{"compound": "H2 S3 Se1 Y2", "space_group": "Pm", "system": "under uniaxial strain of +1.5% in the [010] direction, other dimensions fixed", "method": "r2SCAN+D3(BJ)", "strain energy Es [meV/atom]": 1.209, "tension-positive uniaxial stress [GPa]": 1.181}
{"compound": "As2 Hf1 Si2 Zr1", "space_group": "P4mm", "method": "HSE06 hybrid DFT", "calculated VBM–CBM gap [eV]": 0.00}
{"compound": "Mn2 Sc1 Si2", "space_group": "I4/mmm", "method": "LDA+U", "volume [Å³ per atom]": 13.8}
{"compound": "delafossite copper(I) gallium oxide", "space_group": "R-3m", "method": "r2SCAN meta-GGA", "lowest optical phonon frequency at Γ (imaginary shown as negative) [cm-1]": 132.9, "κl,avg (300 K) [W m-1 K-1]": 32.31, "300 K lattice thermal conductivity (LTC) transverse to the c axis [W m-1 K-1]": 24.34, "κl,avg (300 K, no isotope scattering) [W m-1 K-1]": 32.96}
{"compound": "indium monobromide", "space_group": "Fm-3m", "method": "vdW-DF3-opt1", "calculated lowest direct band-gap energy E_dir [eV]": 0.964, "observed": "InBr (Cmcm): smallest direct gap 2.33 eV (2 K, polarised reflection)"}
{"compound": "Al2 Lu3 O2 Y3", "space_group": "Fmmm", "method": "DFT-LDA", "average DOS within approximately ±0.4 eV of the Fermi level [states/eV per atom]": 0.578}
{"compound": "In2 N4 Sc1 Y1", "space_group": "R-3m", "system": "uniaxially strained by +0.8% along [0001]", "method": "HSE06 hybrid DFT", "calculated VBM–CBM gap [eV]": 3.06}
{"compound": "Pd1 Te5", "space_group": "P2/m", "system": "strained +5.4% in shear between [100] and [010]", "method": "BEEF-vdW", "average DOS within approximately ±0.2 eV of the Fermi level [states/eV per atom]": 0.417, "strain energy Es [meV/atom]": 4.949, "shear stress τ [GPa]": 1.052}
{"compound": "Au2 Ni1 Sc3", "space_group": "P4/mmm", "system": "constrained to the Sc3NiZn2 lattice", "method": "MS0", "calculated VBM–CBM gap [eV]": 0.00}
{"compound": "Rh2 Ta1", "space_group": "Cmcm", "system": "-2.4% (010) biaxial strain", "method": "DFT (PBEsol)", "remark": "without LO-TO splitting", "highest phonon wavenumber at q = 0 (without LO–TO splitting) [cm-1]": 244}
{"compound": "Ge1 Ni1 Si1", "space_group": "F-43m", "method": "HISS", "average DOS within approximately ±0.2 eV of the Fermi level [states/eV per atom]": 0.238, "avg. Fermi velocity vF [10⁵ m/s]": 9.769}
{"compound": "Mg1 Pt1 Sc1", "space_group": "Cmcm", "system": "-1.5% (001) biaxial strain", "method": "r2SCAN meta-GGA", "remark": "without LO-TO splitting", "highest phonon wavenumber at q = 0 (without LO–TO splitting) [cm-1]": 378}